Within r²SCAN+rVV10, Li$_2$SrSnO$_4$ (I$\bar{4}$2m, tetragonal) is found to have a theoretical band gap of 3.46 eV.
Within DFT (r2SCAN), Ba$_3$ZnO$_4$ (R$\bar{3}$c, rhombohedral) is found to have a theoretical band gap of 2.51 eV.
Within hybrid DFT (HSE06), Ga$_2$AlN$_3$ (Cmc2$_1$, orthorhombic) is found to have a theoretical band gap of 4.02 eV. As measured, Ga2AlN3 (alloy, P63mc) has a band gap of 4.09 eV (film, photoluminescence peak).
Within hybrid DFT (HSE06), Li$_2$EuSiS$_4$ (I$\bar{4}$2m, tetragonal) is found to have a theoretical band gap of 2.63 eV.